At the HSE06@PBE level, Cd4Se3Te in Cm shows a computed band gap E_g of 1.0 eV.
According to DFT-PBE, GeSi3 in P3m1 has a mean atomic volume of 21 Å³ per atom.
According to DFT-PBE, Li4AgF5 in R-3m (+3% (0001) biaxial strain) has an average electron effective mass of 1.51 mₑ.
According to DFT-PBE, LaYAl2O6 in I-42m (1.5 GPa) has a computed band gap E_g of 3.6 eV.
At the DFT-PBEsol level, BaSrZrHfO6 in Pmmm (5 GPa) shows a longest Sr–X distance (X = first-shell neighbor) of 2.905 angstrom and a volume strain ε_V of -2.740 %.
According to DFT-PBE, trichromium silicide in Fm-3m (remark: doubtful) has a total magnetic moment per atom of 0.5 Bohr magnetons per atom.
According to DFT-PBEsol, cubic sodium thioantimonate (sheared by +4.5% between the [001] and [110] axes) (remark: doubtful) has a longest Na–X distance (X = first-shell neighbor) of 2.969 angstrom.
At the DFT-PBE level, CoTiAl2 in P4/mmm shows a mean atomic volume of 14 Å³ per atom.
According to DFT-PBE, a sheet of Cd2SnBr6 (same cell size and shape as Mg2SnBr6) has a mean nearest-neighbour distance of 2.828 angstrom, a distance between the outermost atomic planes of 3.476 angstrom and a mean Cd-site bond distance (CN = 6) of 2.810 angstrom.
At the DFT-PBEsol level, Ca2ScSbO6 in I4/m (same cell size and shape as Ca2ScVO6) shows a mean nearest-neighbour distance of 2.031 angstrom and a mean Sb-site bond distance (CN = 6) of 1.942 angstrom.
At the DFT (LDA) level, antiperovskite Co3SnC (spin-unpolarized) shows a mean atomic volume of 11 Å³ per atom.
According to MACE-MPA-0+D3(BJ) (machine-learned potential), InGaSeTe in P-3m1 (+2% (0001) biaxial strain) (remark: without LO-TO splitting) has an ω_max(Γ) of 242 cm-1.
At the PBE+D3(BJ) level, HfZrS4 in P-3m1 (-0.8% uniaxial strain parallel to [1-100]) shows a softest optical mode frequency at q = 0 (negative if unstable) of 29.77 cm-1, an average high-frequency dielectric constant of 9.710 and a long-wavelength index of refraction (isotropic average) of 3.116.
According to WC, YAlO3 in R32 (-1.2% uniaxial strain along [1-100]) (remark: doubtful) has a hole conductivity effective mass (directional harmonic mean) of 1.655 mₑ.
According to DFT-PBE, TaNbN in Cm (+0.8% uniaxial strain parallel to [100]) has a mean atomic volume of 14 Å³ per atom.
According to PET-MAD-S 1.6+D3(BJ) (machine-learned potential), HgZn3Se2Te2 in Pmm2 has a bulk modulus K of 53 GPa.
At the DFT-PBEsol level, SrHfCu10 in P6/mmm (+1.5% (10-10) biaxial strain) (remark: doubtful) shows a lattice strain perpendicular to the (10-10) planes of -1.350 %.
At the DFT-PBE level, VNbO4 in P21/c (no spin) shows a mean atomic volume of 11 Å³ per atom.
At the rev-vdW-DF2 level, ZrTi2N3 in P-3m1 (-0.75% uniaxial strain parallel to [0001]) shows a mean atomic volume of 10 Å³ per atom.
At the MACE-MPA-0+D3(BJ) (machine-learned potential) level, ScInN2 in P4/mmm shows a mean atomic volume of 12 Å³ per atom.
At the HSE06@PBE level, In2GaAlO6 in R3 (-1% uniaxial strain parallel to [0001]) shows a computed band gap E_g of 3.8 eV.
At the PET-OMAD-S (machine-learned potential) level, GaAl5N6 in Pm shows a VRH shear modulus G of 112.1 GPa, an E_Hill of 281.6 GPa, a polycrystalline Poisson's ratio ν (Hill average) of 0.256, a H_V (empirical estimate) of 16.92 GPa, a longitudinal wave velocity of the polycrystalline aggregate of 9.542 km/s and a transverse wave speed c_T in a polycrystalline solid of 5.464 km/s.
At the PET-OMAD-S (machine-learned potential) level, PtPdGe2 in Pmc21 shows a bulk modulus K of 145 GPa.
According to DFT-r2SCAN, iridium monosilicide in Pm-3m has a mean atomic volume of 13 Å³ per atom. Measurements on IrSi (Pnma) find a volume of 13.99 Å³/atom (diffraction).
According to DFT (LDA), NdZnSbO in P4/nmm (+0.75% (001) biaxial strain) has a mean atomic volume of 19 Å³ per atom.
At the MACE-MPA-0 (machine-learned potential) level, alumotantite (aluminum tantalate) (+1.6% (010) biaxial strain) shows a strain energy E_s of 6.442 meV/atom and a direction-averaged in-plane stress σ_ip (positive for tension) of 6.142 GPa.
According to DFT-HSE06, Si2GeSn in P3m1 (-1.5% (0001) biaxial strain) has a computed band gap E_g of 0.3 eV.
According to DFT-PBEsol, fcc palladium (2.5 GPa) has a mean atomic volume of 14 Å³ per atom. In the lab, Pd (Fm-3m) at ambient pressure shows a volume of 14.75 Å³/atom (diffraction).
At the DFT-PBEsol level, KCu4Se3 in P4/mmm shows a mean atomic volume of 19 Å³ per atom.
At the rigid-ion Morse (force field) level, MgZnO2 in P3m1 (at 2.5 GPa) shows a mean atomic volume of 12 Å³ per atom.
At the DFT-r2SCAN level, Cd2NF in P-3m1 (same cell size and shape as Ca2NF) shows a computed band gap E_g of 0.0 eV. In the lab, unstrained Cd2NF (alloy, Fm-3m) shows an optical gap of 2.48 eV (298 K, UV-vis diffuse reflectance).
At the PET-OMAD-S (machine-learned potential) level, PtNiSi2 in Pmc21 (-1.2% uniaxial strain parallel to [010]) shows a mean atomic volume of 13 Å³ per atom.